Mg2ScRuO6 (space group R3, no. 146) by r²SCAN => largest atom-resolved magnetic moment 1.58 Bohr magnetons, net magnetization 0.00 T, magnetic energy difference ΔE = E_other − EFM (lowest-energy other order) -20 meV per magnetic atom
LiSrLaFeO6 (space group F-43m, no. 216) by r²SCAN+U => largest atom-resolved magnetic moment 2.52 Bohr magnetons, net magnetization 0.42 T, magnitude of the spin polarization at the Fermi level 100 %, magnetic energy difference ΔE = E_other − EFM (lowest-energy other order) 45 meV per magnetic atom
BiCoF6 (space group P-1) by r²SCAN+U => largest atom-resolved magnetic moment 3.11 Bohr magnetons, net magnetization 0.00 T
MgTiTe2 (space group P-3m1, no. 164) by r²SCAN (remark: the magnetic order is undecided) => largest atom-resolved magnetic moment 1.50 Bohr magnetons, net magnetization 0.00 T
MnHf2Cl6 (space group P-3m1, no. 164) by r²SCAN+U => largest atom-resolved magnetic moment 4.43 Bohr magnetons, net magnetization 0.00 T, magnetic energy difference ΔE = E_other − EFM (lowest-energy other order) -14 meV per magnetic atom
V3SeI7 (space group P3m1) by r²SCAN+rVV10 => largest atom-resolved magnetic moment 1.91 Bohr magnetons, net magnetization 0.21 T, magnetic energy difference ΔE = E_other − EFM (lowest-energy other order) 3 meV per magnetic atom
Ni4PdPt (space group C2/m, no. 12) by PBEsol => largest atom-resolved magnetic moment 0.73 Bohr magnetons, net magnetization 0.55 T, magnitude of the spin polarization at the Fermi level 78 %, magnetic energy difference ΔE = E_other − EFM (lowest-energy other order) 53 meV per magnetic atom
CsCrBr2Cl (space group P4/mbm, no. 127) by r²SCAN+U+rVV10 => largest atom-resolved magnetic moment 3.52 Bohr magnetons, net magnetization 0.00 T, magnetic energy difference ΔE = E_other − EFM (lowest-energy other order) -3 meV per magnetic atom
CsNiCl3 (cesium nickel chloride) (space group P6_3/mmc, no. 194) by r²SCAN+rVV10 => largest atom-resolved magnetic moment 1.59 Bohr magnetons, net magnetization 0.00 T, magnetic energy difference ΔE = E_other − EFM (lowest-energy other order) -6 meV per magnetic atom [lab value: ordered moment 1.05 μB (for Ni, extrapolated to 0 K)]
Li2MnFeO4 (space group C2/c, no. 15) by r²SCAN+U => largest atom-resolved magnetic moment 3.96 Bohr magnetons, net magnetization 0.00 T, magnetic energy difference ΔE = E_other − EFM (lowest-energy other order) -39 meV per magnetic atom
GdYbLuO4 (space group Cmc2_1, no. 36) by r²SCAN => largest atom-resolved magnetic moment 6.84 Bohr magnetons, net magnetization 0.00 T, magnetic energy difference ΔE = E_other − EFM (lowest-energy other order) -2 meV per magnetic atom
NiPd3 (space group R-3m, no. 166) by r²SCAN => largest atom-resolved magnetic moment 1.14 Bohr magnetons, net magnetization 0.39 T, magnitude of the spin polarization at the Fermi level 41 %, magnetic energy difference ΔE = E_other − EFM (lowest-energy other order) 8 meV per magnetic atom